With r2SCAN meta-GGA, we obtain for Ta3NbPt4Si4 (space group Pm) a mean atomic volume of 15.1 Å³ per atom.

Calculations on Zr12Ir2TeSe3 (space group P-6) with GGA-PBEsol yield a mean atomic volume of 19.9 Å³ per atom.

With PET-MAD-S 1.6+D3(BJ) (machine-learned potential), we obtain for Fr3KBr3Cl (space group Amm2, orthorhombic) (remark: doubtful: it relaxed to a cell whose proportions differ from the given one's by over 8%) a mean atomic volume of 45.1 Å³ per atom.

Calculations on Bi4TeS5 (space group Pmn21, orthorhombic) with rev-vdW-DF2 yield a mean atomic volume of 26.7 Å³ per atom.

With r2SCAN meta-GGA, we obtain for Fe6Co2N (space group I4/mmm, tetragonal) a mean atomic volume of 11.2 Å³ per atom.

With r2SCAN meta-GGA, we obtain for MgLiCuSiSTe3 (space group P1, triclinic) a mean atomic volume of 26.2 Å³ per atom.

Calculations on HfBi3 (space group Cmcm, orthorhombic) with PET-OMat-S (machine-learned potential) yield a mean atomic volume of 28.6 Å³ per atom.

Calculations on Y2AuZn (space group Fm-3m, cubic) with r2SCAN meta-GGA yield a mean atomic volume of 22.9 Å³ per atom.

Calculations on Ca2Cu4GeAs3 (space group P-4m2, tetragonal) with r2SCAN meta-GGA yield a mean atomic volume of 17.4 Å³ per atom.

Calculations on AuInSn (space group F-43m, cubic) with r2SCAN meta-GGA yield a mean atomic volume of 24.4 Å³ per atom.

Calculations on niobium diphosphide (space group P-1, triclinic) with MACE-MPA-0 (machine-learned potential) yield a mean atomic volume of 15.9 Å³ per atom.

Calculations on Ca5MgSe6 (space group P-62m, hexagonal) with HSE06 hybrid DFT yield a mean atomic volume of 30.8 Å³ per atom.

Calculations on CeAl2Ge2 (space group P-3m1, trigonal) with PET-OMat-S (machine-learned potential) yield a mean atomic volume of 21.9 Å³ per atom.

Calculations on Hf5Mn4Ga (space group P4/mmm) with r2SCAN meta-GGA yield a mean atomic volume of 17.7 Å³ per atom.

With r2SCAN meta-GGA, we obtain for SrNi2Si (space group Pmmn, orthorhombic) a mean atomic volume of 18.3 Å³ per atom.

Calculations on Cd4Se3Te (space group R3m, rhombohedral) with GGA-PBEsol yield a mean atomic volume of 29.6 Å³ per atom.

Calculations on Ta4NbW (space group P4/mmm, tetragonal) with GGA-PBEsol yield a mean atomic volume of 17.2 Å³ per atom.

With GGA-PBEsol, we obtain for Cu3Al4 (space group R3m, rhombohedral) a mean atomic volume of 13.8 Å³ per atom.

With revTPSS, we obtain for magnesium orthogermanate (space group Fd-3m, cubic) a mean atomic volume of 10.1 Å³ per atom. Experiment gives it a volume of 10.01 Å³/atom (diffraction).

Calculations on Cs2LiCrBr6 (space group P-3m1, trigonal) with GGA-PBEsol yield a mean atomic volume of 30.5 Å³ per atom.

With PET-MAD-S 1.6 (machine-learned potential), we obtain for Fr3Ag3Sb2 (space group R-3m, rhombohedral) a mean atomic volume of 39.3 Å³ per atom.

With MACE-MPA-0 (machine-learned potential), we obtain for LaMoO4 (space group I41/amd) a mean atomic volume of 16.9 Å³ per atom.

With EAM (force field), we obtain for W2Co (space group I4/mcm, tetragonal) a mean atomic volume of 14.5 Å³ per atom.

Calculations on CoPd3 (space group R-3m, rhombohedral) with MEAM (force field) yield a mean atomic volume of 13.9 Å³ per atom.

Calculations on BaAu2InSn (space group P4/nmm, tetragonal) with GGA-PBEsol yield a mean atomic volume of 25.8 Å³ per atom.

With MACE-MPA-0 (machine-learned potential), we obtain for dimanganese boride (space group I4/mcm, tetragonal) a mean atomic volume of 8.9 Å³ per atom. Experiment gives Mn2B (I4/mcm) a volume of 9.29 Å³/atom (diffraction).

Calculations on CrPd3 (space group Pm-3m) with GGA-PBEsol yield a mean atomic volume of 14.1 Å³ per atom.

Calculations on Cd6Zn4Se2TeS7 (space group Pm) with Stillinger-Weber (force field) yield a mean atomic volume of 24.0 Å³ per atom.

Calculations on In2BSb3 (space group I-4m2) with SevenNet-l3i5 (machine-learned potential) yield a mean atomic volume of 29.5 Å³ per atom.

With r2SCAN meta-GGA, we obtain for BaCa3Pd (space group I4mm, tetragonal) a mean atomic volume of 39.9 Å³ per atom.

Calculations on SnZrS3 (space group Pnma, orthorhombic) with GGA-PBEsol yield a mean atomic volume of 23.1 Å³ per atom. In the lab, SnZrS3 (Pnma) shows a volume of 23.63 Å³/atom (295 K, diffraction).

With GGA-PBEsol, we obtain for MnFe2Co (space group P-6m2) a mean atomic volume of 10.0 Å³ per atom.